Calculated properties

With MACE-MPA-0 (machine-learned potential), we obtain for tetragonal MgYNO in P4/mmm a bulk modulus B of 156 GPa. With DFT-PBEsol, we obtain for C54 TiSi2 in Fddd (-2.4% uniaxial strain along [100]) a minimum optical phonon frequency ω_min at the Γ point (imaginary modes negative) of 193.2 cm^-1. Calculations on Zn5SnSi in P4/mmm (on the lattice of Pd5SnSi) with DFT (LDA) yield an electronic DOS in a window of about ±0.2 eV centered on the Fermi energy of 0.316 states/eV per atom. With DFT-HSE06, we obtain for rhombohedral BaIrNiCu in R3m (-0.8% (0001) biaxial strain) an electronic DOS in a window of about ±0.2 eV centered on the Fermi energy of 0.262 states/eV per atom, a strain energy of 2.535 meV atom⁻¹ and a mean in-plane stress σ∥ (positive = tensile) of -2.412 GPa. Calculations on rhombohedral VMo2CrO6 in R3 with DFT-PBEsol yield a minimum optical phonon frequency ω_min at the Γ point (imaginary modes negative) of 217.8 cm^-1. Measurements on unstrained ZrGeO4 (I41/a) find a volume of 10.41 Å³/atom (diffraction). Calculations on scheelite-type zirconium orthogermanate (+1.6% (100) biaxial strain) with DFT-HSE06 yield a V/N of 11 Å³ per atom. With DFT-HSE06, we obtain for trigonal AgCuF6 in P312 a minimum optical phonon frequency ω_min at the Γ point (imaginary modes negative) of 144.3 cm^-1. With DFT-PBEsol, we obtain for BaRh in P63/mmc a bulk modulus B of 53 GPa.